cubic BaF2 (Fm-3m), +1.2% uniaxial strain along [001] / WC / V/N: 20 Å3/atom [experiment: unstrained BaF2 (Fm-3m): volume = 19.86 Å³/atom (diffraction)]
In3Sb2As (P3m1) / PET-OMAD-S (machine-learned potential) / V/N: 32 Å3/atom